Computed values

ZnIn2 (Cmmm) | r²SCAN | enthalpy of formation: 0.1 eV atom⁻¹
ordered Sn<sub>0.8</sub>Ge<sub>0.2</sub>Te (I4), under +2.25% shear between [100] and [001] | r2SCAN+rVV10 | computed VBM–CBM gap: 0.3 eV
ordered Hg<sub>0.75</sub>Zn<sub>0.25</sub>Se<sub>0.5</sub>Te<sub>0.5</sub> (R3m) | HSE | enthalpy of formation: -0.4 eV atom⁻¹
Au<sub>2</sub>Se (P-3m1) | HSE03 (remark: without LO-TO splitting) | highest phonon wavenumber at q = 0 (without LO–TO splitting): 130 cm-1
Au<sub>2</sub>Pd<sub>2</sub>SnSb (R3m) | SG4 | enthalpy of formation: -0.1 eV atom⁻¹
wolframite-type NiMoO<sub>4</sub> (P2/c), biaxial ε<sub>∥</sub> = +1%, (010) plane | GGA-PBEsol (remark: not the ground state; without LO-TO splitting) | highest phonon wavenumber at q = 0 (without LO–TO splitting): 777 cm-1; vs expt.: unstrained NiMoO4 (P2/c): highest zone-centre phonon 852 cm⁻¹ (polycrystal, 295 K, Raman spectroscopy)
Y<sub>2</sub>RhGe (Amm2), same cell size and shape as Y<sub>2</sub>AuGe | GGA-PBEsol | density of states N(E) averaged over approximately E<sub>F</sub> ± 0.2 eV: 0.806 states/eV per atom | mean Fermi speed: 2.918 10⁵ m/s
CaO (P6<sub>3</sub>/mmc) | HSEsol | computed VBM–CBM gap: 4.4 eV; vs expt.: CaO (Fm-3m): band gap 7.03 eV